Simulation summary

zinc blende GaAs in F-43m, No. 216, at 4 GPa | PBEsol | mean atomic volume 21.6 Å3/atom; vs expt.: GaAs (F-43m) at ambient pressure: volume = 22.59 Å³/atom (diffraction)
Mo2PbSrO8 in I-4, No. 82 | PBEsol | bulk modulus B0 73 GPa